First-principles data

formula  space group  case  method  remark  result  measured
Cd2ZnSSe2  Cm  -2% biaxial strain in the (100) plane  revTPSS  -  calculated E<sub>g</sub> 0.93 eV  -
CuGe4Se2Te3  Cm  -  LAK  doubtful: it includes the strain energy of another functional's geometry  ΔH<sub>f</sub> 0.11 eV per atom  -
Ag<sub>2</sub>KPS<sub>4</sub>  No. 121  -  MACE-MPA-0 (machine-learned potential)  -  G<sub>H</sub> 11.71 GPa; VRH Young's modulus 31.46 GPa; stiffness matrix element C11 61.33 GPa; stiffness matrix element C12 37.29 GPa; stiffness matrix element C13 28.19 GPa; stiffness matrix element C33 29.11 GPa  -
Ba3SrMo4O16  P1  -0.75% biaxial strain in the (010) plane  PET-OMAD-S (machine-learned potential)  -  volume per atom 15.8 Å^3/atom  -
HfO2  P42/nmc  -1.5% biaxial strain in the (001) plane  GW (G0W0 from PBEsol)  -  calculated E<sub>g</sub> 6.22 eV  unstrained HfO2 (monoclinic, P21/c): band gap = 6.0 eV (approximate)
Ge3SSeTe  P3m1  -  r2SCAN meta-GGA  -  ΔH<sub>f</sub> -0.10 eV per atom  -
PtPdGeSi  No. 6  +0.5% biaxial strain in the (001) plane  DFT (PBE)  -  electronic density of states near the Fermi level (within about 0.2 eV) 0.261 states/eV per atom; energy difference ΔE with respect to the unstrained lattice 0.465 meV atom⁻¹; average in-plane stress (tensile positive) 0.960 GPa  -
GeSi<sub>3</sub>O<sub>8</sub>  No. 12  -2.4% biaxial strain in the (001) plane, other dimensions held  rigid-ion Morse (force field)  without LO-TO splitting  top zone-centre optical mode 1083 1/cm  -
Zn<sub>2</sub>HgMgS<sub>4</sub>  No. 156  -  DFT (PBE)  -  volume per atom 22.5 Å^3/atom  -
NiFeB<sub>2</sub>  No. 119  -1.2% biaxial strain in the (001) plane  DFT (PBE)  -  unit-cell parameter a 2.919 Å; c-axis lattice parameter 14.87 Å; mass density 7.141 g/cc; mean distance to the closest neighbouring atom 1.958 Å; minimum first-shell coordination distance d<sub>min</sub> of Ni 2.125 Å; longest center-to-vertex distance in the Ni coordination polyhedron 2.202 Å  -
RuCoAl2  P4/mmm  -  DFT (PBEsol)  -  bulk modulus B 204 GPa  -
Pd<sub>6</sub>LiNa  No. 12  -  PET-OMat-S (machine-learned potential)  -  bulk modulus B 108 GPa  -
AlVLa<sub>2</sub>O<sub>6</sub>  No. 123  -  PET-OMat-S (machine-learned potential)  -  volume per atom 11.8 Å^3/atom  -
PbBeAs<sub>2</sub>  No. 160  -  PET-MAD-S 1.6 (machine-learned potential)  -  ΔH<sub>f</sub> -0.02 eV per atom  -
GaAuGeTe<sub>4</sub>  No. 40  -  DFT (PBE)  -  electronic density of states near the Fermi level (within about 0.4 eV) 0.495 states/eV per atom; E − E(I-4 ordering) 68.75 meV atom⁻¹  -
antifluorite Li<sub>2</sub>O  -  +1.2% biaxial strain in the (110) plane  WC  without LO-TO splitting  top zone-centre optical mode 526 1/cm  unstrained Li2O (antifluorite, Fm-3m): highest zone-centre phonon = 520 cm⁻¹ (powder, Raman spectroscopy)
In<sub>2</sub>O<sub>3</sub>  No. 167  at 15 GPa  DFT (PBEsol)  -  volume per atom 11.8 Å^3/atom  In2O3 (R-3c) at ambient pressure: volume = 12.61 Å³/atom (diffraction)
Ge<sub>3</sub>Sn  No. 164  +1.6% biaxial strain in the (0001) plane, other dimensions held  GFN1-xTB (tight binding)  without LO-TO splitting  top zone-centre optical mode 230 1/cm  -
InScN<sub>2</sub>  No. 123  -  MACE-MPA-0+D3(BJ) (machine-learned potential)  -  E − E(R-3m ordering) 13.94 meV atom⁻¹  -
wurtzite CdS  No. 186  -  DFT (PBE)  -  stiffness matrix element C13 37.24 GPa; stiffness matrix element C33 85.84 GPa; stiffness matrix element C44 15.04 GPa; VRH Poisson's ratio 0.354; v<sub>L</sub> (polycrystal) 4.069 km s⁻¹; isotropic aggregate V<sub>S</sub> 1.936 km s⁻¹  C13 = 48 GPa (wurtzite, single crystal, isothermal, static bending and torsion), C33 = 93.9 GPa (hexagonal (6mm), single crystal), C44 = 14.6 GPa (wurtzite), Poisson's ratio = 0.364 (isotropic average of measured elastic constants), longitudinal speed of sound = 4.47 km/s, transverse speed of sound = 1.8 km/s (300 K)
Nb<sub>4</sub>Ni<sub>4</sub>Ge<sub>7</sub>  No. 139  -  DFT (PBE)  -  unit-cell parameter a 13.05 Å; c-axis lattice parameter 5.153 Å  -
ZrGe<sub>3</sub>O<sub>8</sub>  No. 21  +1% biaxial strain in the (001) plane  DFT (PBE)  -  average electron effective mass 0.38 m0  -
WTa  No. 65  -  revPBE  -  electronic density of states near the Fermi level (within about 0.2 eV) 0.760 states/eV per atom; ⟨v<sub>F</sub>⟩ 6.304 10⁵ m/s  -
VTaN<sub>2</sub>  No. 187  +2% biaxial strain in the (0001) plane  r2SCAN meta-GGA  -  electronic density of states near the Fermi level (within about 0.2 eV) 0.077 states/eV per atom; energy difference ΔE with respect to the unstrained lattice 18.59 meV atom⁻¹; average in-plane stress (tensile positive) 14.82 GPa  -